SnC4 (space group R3m, rhombohedral) | PET-OMat-S (machine-learned potential) | mean atomic volume 9 Å3/atom
NiFe (space group Pm-3m, cubic) | DFT-PBEsol | mean atomic volume 11 Å3/atom; vs measured: NiFe (P4/mmm): volume = 11.49 Å³/atom (diffraction)
YGaAl2O6 (space group R32), R32 order with 0% unlike pairs | MACE-MPA-0 (machine-learned potential) | mean atomic volume 10 Å3/atom
AlBAs2 (space group P3m1, trigonal) | SevenNet-l3i5 (machine-learned potential) | mean atomic volume 19 Å3/atom
magnesite (magnesium carbonate) (space group R-3c, rhombohedral) | PBE+D3 | mean atomic volume 10 Å3/atom; vs measured: volume = 9.32 Å³/atom (diffraction)
Mg2VFeO5 (space group C2) | PBE+U | mean atomic volume 11 Å3/atom
NaFeMnO4 (space group Imma, orthorhombic), ε_[001] = +0.75%, uniaxial | PET-OMat-S (machine-learned potential) | mean atomic volume 12 Å3/atom
alpha-tantalum hemicarbide (space group P-3m1, trigonal) | DFT-PBEsol | mean atomic volume 14 Å3/atom; vs measured: volume = 13.77 Å³/atom (293 K, diffraction)
Ge2Bi2O5 (space group P-3m1, trigonal) | DFT (LDA) | mean atomic volume 15 Å3/atom
ordered AlAs0.875Sb0.125 (space group Pm, monoclinic), ε_[010] = +1.2%, uniaxial | DFT-r2SCAN | mean atomic volume 24 Å3/atom
Sc2InAlN4 (space group Cm, monoclinic), 2.5 GPa | PET-OMat-S (machine-learned potential) | mean atomic volume 11 Å3/atom
strontium hafnate (SrHfO3) (space group P4mm, tetragonal) | DFT-PBEsol | mean atomic volume 14 Å3/atom
SnWO5 (space group Pmc21), +2% biaxial strain in the (100) plane | PET-OMat-S (machine-learned potential) | mean atomic volume 18 Å3/atom
Hg2CuTi-type Mn2CoGe, ε_[001] = +1%, uniaxial | CHGNet 0.3.0 (machine-learned potential) | mean atomic volume 12 Å3/atom
SrCrGe3O9 (space group Cc) | PBE+U | mean atomic volume 14 Å3/atom
hafnium silicate (HfSiO4) (space group Pmma, orthorhombic) | PET-OMAD-S (machine-learned potential) | mean atomic volume 23 Å3/atom; vs measured: HfSiO4 (I41/amd): volume = 10.73 Å³/atom (diffraction)
scheelite-type zirconium germanate | DFT-PBEsol | mean atomic volume 10 Å3/atom; vs measured: volume = 10.41 Å³/atom (diffraction)
half-Heusler LiAuSb | DFT (LDA) | mean atomic volume 20 Å3/atom
Bi2ScAlO6 (space group C2/m, monoclinic) | MACE-MPA-0 (machine-learned potential) | mean atomic volume 13 Å3/atom
Al2Ru (space group Fm-3m, cubic) | optB86b-vdW | mean atomic volume 17 Å3/atom
Ti2Ga2SnGe (space group P4mm), -2.4% biaxial strain in the (001) plane | MACE-MPA-0 (machine-learned potential) | mean atomic volume 17 Å3/atom
scandium nitride (ScN) (space group P6_3/mmc, hexagonal), (0001) in-plane biaxial strain of +0.75% | optB88-vdW | mean atomic volume 14 Å3/atom; vs measured: unstrained ScN (Fm-3m): volume = 11.39 Å³/atom (diffraction)
Al2InGaO6 (space group P-3m1, trigonal), (0001) in-plane biaxial strain of +1.6% | MACE-MPA-0 (machine-learned potential) | mean atomic volume 11 Å3/atom
Mg2GeSnO6 (space group R3) | DFT-r2SCAN | mean atomic volume 10 Å3/atom